Simulation summary

V8N in P42/mnm was studied in anisotropic Eliashberg theory in r2SCAN, where its superconducting temperature by anisotropic Eliashberg theory in r2SCAN, with any correction for spin-orbit coupling equals 4.7 K.
As measured, CoRh2O4 (Fd-3m) has an ordered moment of 3.11 μB (for Co, at 4 K, by neutron diffraction, on a powder). spinel cobalt rhodite was studied in r2SCAN+U, where its largest atomic moment equals 2.48 μB, its magnetisation equals 0.00 T and its lead of parallel spins over the best other order equals -6 meV per magnetic atom.
Al2GeSe in I-42d, tetragonal was studied in r2SCAN+rVV10, where its density equals 3.63 g/cm³, its energy above competing phases equals 19 meV/atom and its cohesive energy equals 3.98 eV/atom.
Within r2SCAN with the coupling to phonons, Mo7Tc intermetallic in Im-3m, cubic is found to have a Sommerfeld coefficient γ in r2SCAN of 28.34 mJ/(mol K²).
BaCu2Sn2 intermetallic in C2/m, monoclinic was studied in Meep, on r2SCAN+rVV10, where its wire-grid extinction ratio at 193 nm equals 10.5 dB and its wire-grid transmittance at 193 nm equals 26 %.
Within r2SCAN+D4, IO3 (diiodine hexaoxide) in P-1, triclinic is found to have a bulk modulus of 45 GPa.
NbTe3 (niobium telluride) in P2_1/m, monoclinic was studied in optB86b-vdW, where its density equals 7.29 g/cm³, its energy above competing phases equals 61 meV/atom and its states at Fermi level equals 0.42 per eV per atom.
When Lu2O3 (Ia-3) is measured, the bulk modulus is 139 GPa (293 K). Lu2O3 in Ia-3 was studied in r2SCAN, where its bulk modulus equals 163 GPa.
Within r2SCAN, a (011)-oriented surface of Zr3FeN (zirconium iron nitride) in Cmcm, orthorhombic is found to have a surface energy of 1.90 J/m².
Within r2SCAN0, X2-Sc2SiO5 in C2/c is found to have an electronic permittivity of 3.26, a lowest optical vibration at Γ of 121 cm⁻¹ and a highest vibration at Γ, with the longitudinal shift of 1086 cm⁻¹.
Y2Te2Se in Immm, orthorhombic was studied in HSE06+D3, where its net moment equals 0.00 μB per atom.
When GaCoFe2 (L2_1, Fm-3m) is measured, the saturation moment per atom is 1.27 μB. inverse Heusler GaCoFe2 was studied in OFR2, where its net moment equals 1.34 μB per atom.